Computed values

We ran PET-OMat-S (machine-learned potential) on Sn4In2NiSc2 in Cmmm and found that its B0 is 66 GPa.
When Zn6Pt3Ba2(10-10) surface in P-62m (film 6.8 angstroms in thickness) is calculated with r²SCAN, the WF is 2.63 eV.
When Li14MnCuO9 in P3 is calculated with PBEsol, the lattice constant a is 5.747 angstrom and the lattice constant c is 7.911 angstrom.
We ran r²SCAN on neutral H in an interstitial position (H(i)) in Ga3PdSr3 in P-1 (28-atom simulation cell) and found that its DOS within ~0.4 eV of EF is 0.640 states/eV per atom.
When substitutional P on the O site (P(O)) (site 6 of 7) in Zr3PbO7 in P21/m (substituted fraction x = 1/28) is calculated with BLYP (remark: doubtful: it includes the strain energy of another functional's geometry), the energy of substitution is 7.74 eV.
When a (001) film of LaIrGe2 (about 9 Å thick, with Ni for the outermost Ir) is calculated with PBEsol, the WF is 3.89 eV.
When Cu2Ni3Co(11-20) surface in P3m1 (film 7.4 angstroms in thickness) is calculated with HSE06, the DOS within ~0.2 eV of EF is 0.263 states/eV per atom, the spin polarization near EF is 5.09 % and the highest spin moment of any atom is 2.254 μ_B.
When rock-salt YN is calculated with HISS, the theoretical max. energy gap near EF is 1.611 eV and the theoretical E_gap (HOMO-LUMO) is 1.611 eV. In experiments on it, the band gap is 1.5 eV.
When a neutral Hf vacancy (V(Hf)) (site 2 of 3) in Zr3Hf3CN5 in Pmm2 (24-atom simulation cell) is calculated with HSE06, the DOS within ~0.4 eV of EF is 0.213 states/eV per atom.
When PbCs2Cl2At2(100) surface in I4/mmm (film 11.3 angstroms in thickness) is calculated with r²SCAN, the theoretical Eg is 2.88 eV.
When GaInS2Se(010) surface in Cm (film 7.6 angstroms in thickness) is calculated with LDA, the ionization energy is 6.16 eV.
We ran r2SCAN+D3(BJ) on substitutional Bi on the Te site (Bi(Te)) in Mg2TeCl2 in R-3m (substituted fraction x = 1/7) and found that its energy of substitution is 2.41 eV.
When a (10-10) film of TiTaAl (about 8 Å thick) is calculated with HSE06, the theoretical Eg is 0.00 eV.
We ran r2SCAN+D3(BJ)-ATM on substitutional Zn on the Nb site (Zn(Nb)) in NbInO4 in P2/c (substituted fraction x = 1/4) and found that its energy of substitution is 11.09 eV.
We ran r²SCAN on substitutional Ru on the Cd site (Ru(Cd)) in wurtz-stannite CdCu2SiSe4 (substituted fraction x = 1/4) and found that its energy of substitution is 2.98 eV.
We ran r²SCAN on SrAg2AlSe4 in I222 and found that its ΔEf is -0.98 eV/atom.
We ran MACE-MPA-0 (machine-learned potential) on neutral antisite As on the In sublattice (As(In)) (site 1 of 4) in ordered In0.5Al0.5As0.25Sb0.75 in Cm (48-atom cell, chemical potentials of the pure elements) and found that its formation energy E_f is 0.91 eV.
When Ag2SrTe2(110) surface in C2/c (film 9.7 angstroms in thickness) is calculated with HSE06, the mean NN distance is 2.832 angstrom, the film thickness measured between the outermost atomic centers is 7.895 angstrom and the closest atom–atom distance is 2.620 angstrom.
We ran HSE03 on Cu2La2O5(100) surface in Pbam (film 10.8 angstroms in thickness) and found that its WF is 3.57 eV.
We ran HSE06 on Ti5Te8 in C2/m and found that its DOS within ~0.4 eV of EF is 0.504 states/eV per atom.
When a neutral P vacancy (V(P)) (next to 4 Al) in ordered In0.5Al0.5P0.5Sb0.5 in R3m (32-atom simulation cell) is calculated with r²SCAN, the average outward displacement of the defect's nearest neighbors is -0.173 angstrom and the largest atomic shift in the host crystal is 0.625 angstrom.
We ran HSE06 on L12 Pb3U (remark: not the ground state) and found that its DOS within ~0.4 eV of EF is 0.503 states/eV per atom, its spin polarization near EF is 4.36 % and its highest spin moment of any atom is 2.712 μ_B. In the lab, Pb3U (Pm-3m) shows an ordered moment of 1.7 μB (polycrystal, for U, 4.2 K, powder neutron diffraction).
We ran mBEEF on CoHfSi(100) surface in I4/mmm (film 9.2 angstroms in thickness) and found that its DOS within ~0.2 eV of EF is 0.691 states/eV per atom.
When ordered Zr0.5Ti1.5N(010) surface in Amm2 (film 6.9 angstroms in thickness) is calculated with r²SCAN, the specific surface energy is 2.25 J m-2.
When PdPtCo2(110) surface in P4/mmm (film 5.6 angstroms in thickness) is calculated with HSE06 (remark: doubtful: the cells may be in different spin or electronic states, so their differences needn't come from the stated change), the DOS within ~0.2 eV of EF is 0.365 states/eV per atom, the spin polarization near EF is -37.01 % and the highest spin moment of any atom is 2.599 μ_B.
We ran rMS-RPBEl on Bi2Mn2Ca in P-3m1 and found that its highest spin moment of any atom is 4.232 μ_B. Experiment gives it an ordered moment of 3.85 μB (for Mn, at 5 K, by neutron diffraction, on a powder).
When ordered Sr0.5Ca0.5GeN in P21/m is calculated with PET-OMat-S (machine-learned potential), the ΔEf is -0.65 eV/atom.
When a sheet of Ga2TeS in P-3m1 (1 layer) is calculated with r2SCAN+D3(BJ) (remark: doubtful), the ionization energy is 5.01 eV.
We ran WC on Ba3MgO in Pm-3m and found that its DOS within ~0.4 eV of EF is 0.941 states/eV per atom.
When HgCd2S2Te(010) surface in Imm2 (film 12.9 angstroms in thickness) is calculated with HSE06, the mean NN distance is 2.556 angstrom, the film thickness measured between the outermost atomic centers is 11.20 angstrom and the closest atom–atom distance is 2.488 angstrom.
When substitutional Ge on the Si site (Ge(Si)) (site 3 of 4) in SiO2 in P21/c (substituted fraction x = 1/16) is calculated with r²SCAN, the lattice constant a is 8.832 angstrom, the lattice parameter b is 7.924 angstrom, the lattice constant c is 8.833 angstrom, the average distance from the dopant site to its 4 nearest neighbors is 1.729 angstrom and the atomic volume change ΔΩ/Ω0 is 0.329 %.
We ran rSCAN on Al2PdAgMg in P-1 (remark: doubtful: it includes the strain energy of another functional's geometry) and found that its mixing energy relative to MgAg2Al2 and MgPd2Al2 in the C2/m structure is -21.18 meV per atom.